CaSiAs2S6 (P1) by r²SCAN → volume 25.6 Å³ per atom
scandium magnesium platinum phosphide (Sc3MgPtP5) (R3m) by r²SCAN+rVV10 → volume 18.3 Å³ per atom
scandium indium nitride (ScInN) (Pmmn) by r²SCAN → volume 16.6 Å³ per atom
magnesium vanadium sulfide (Mg2V3S5) (P-6m2) by r²SCAN → volume 16.6 Å³ per atom
gallium germanide (Ga2Ge) (P2/m) by r²SCAN → volume 20.8 Å³ per atom
thorium iron boride (ThFe2B2) (I4/mmm) by r²SCAN → volume 13.0 Å³ per atom
V2SiSe5 (C2/m) by r²SCAN+rVV10 → volume 21.9 Å³ per atom
ZrWMoO7 (P21) by r²SCAN+rVV10 → volume 11.8 Å³ per atom
hafnium tungsten nitride (HfWN3) (Pnma) by r²SCAN → volume 10.1 Å³ per atom
LaCo2Cu3 (P6/mmm) by r²SCAN → volume 15.1 Å³ per atom
intermetallic CaAg2 (Imma) by r²SCAN+rVV10 → volume 22.6 Å³ per atom; vs lab value: volume = 23.05 Å³/atom (diffraction)
Hf4S5 (Cm) by r²SCAN+rVV10 → volume 18.5 Å³ per atom
cobalt indium phosphide (Co3In3P4) (P21/m) by r²SCAN+rVV10 → volume 16.6 Å³ per atom
beryllium nickel hafnium sulfide (BeNiHfS4) (Pnma), spin polarisation off by r²SCAN+rVV10 → volume 17.6 Å³ per atom
Sb2TeS2 (R3m) by vdW-DF3-opt2 → volume 26.6 Å³ per atom
Cu2HgO4 (P-1), no spin by r²SCAN+rVV10 → volume 12.9 Å³ per atom
WMn3Al4Si4 (C2/m) by r²SCAN → volume 12.7 Å³ per atom
ordered LaFeGe0.5Si1.5 (Amm2) by r²SCAN → volume 19.1 Å³ per atom
ZrSnSiO6 (Pna21) by r²SCAN+rVV10 → volume 12.1 Å³ per atom
ZnPdV2O6 (P2/m) by r²SCAN+U → volume 11.1 Å³ per atom
V2OCl4 (P-1) by r²SCAN+U+rVV10 → volume 22.4 Å³ per atom
NiFe2O4 (C2/m) by r²SCANh → volume 10.3 Å³ per atom
barium copper niobium oxide (Ba2CuNbO6) (I41/amd) by r²SCAN → volume 13.2 Å³ per atom
LuCo2Zn4 (I4/mmm) by r²SCAN → volume 14.3 Å³ per atom